We ran GGA-PBE on ordered PbS0.5Se0.5 in No. 12 and found that its volume is 28.4 Å³ per atom. When Ni3RuSi8 in No. 65 is calculated with PET-OMat-S (machine-learned potential), the volume is 13.8 Å³ per atom. Experiment gives unstrained NaHF2 (R-3m) a volume of 11.98 Å³/atom (diffraction). We ran MACE-MPA-0 (machine-learned potential) on NaHF2 in R-3m (-2.4% uniaxial strain along [0001]) and found that its volume is 12.6 Å³ per atom. When MoCoAl10 in R-3 (+2.4% biaxial strain in the (0001) plane) is calculated with PET-OMat-S (machine-learned potential), the volume is 15.6 Å³ per atom.